* BaCd2S3 (space group Cmmm): AM05 (remark: without LO-TO splitting) highest zone-center phonon 291 cm⁻¹
* TaCrN2 (space group P4/mmm): optB86b-vdW volume 9.9 Å³ per atom
* NaPSeTe (space group P3m1): MACE-MPA-0 (machine-learned potential) volume 31.4 Å³ per atom
* ScBi2GaO6 (space group R3), using the ScBi2AlO6 cell parameters: DFT (PBE) electron effective mass 0.64 electron masses
* CdZnSe2 (space group P-4m2), biaxial ε∥ = +2%, (001) plane: r²SCAN+rVV10 electron effective mass 0.10 electron masses
* Mn6InGaN2 (space group P4/mmm): DFT (PBEsol) lattice constant a 3.771 Å, lattice constant c 7.615 Å, density 8.312 g/cm³, mean distance to the nearest neighbour 2.040 Å, shortest distance from Mn to its first shell of neighbours 1.889 Å, longest distance from Mn to its first shell of neighbours 1.918 Å
* BeCdSi2P4 (space group I-4): DFT (r2SCAN) formation energy -0.32 eV per atom
* Cd2Ga2O5 (space group P-3m1), at 4 GPa: DFT (LDA) calculated band gap 0.60 eV
* ZrMoN2 (space group R-3m), at 10 GPa: DFT (r2SCAN) calculated band gap 0.00 eV
* CdLaYO4 (space group I4mm): DFT (r2SCAN) calculated band gap 1.16 eV
* NaAg4As2 (space group R-3m): SevenNet-0 (machine-learned potential) volume 20.8 Å³ per atom
* WZ indium monophosphide: HSE03 calculated smallest direct gap 1.151 eV; vs measured: InP (P63mc): band gap = 1.42 eV (nanostructure, 300 K, photoluminescence)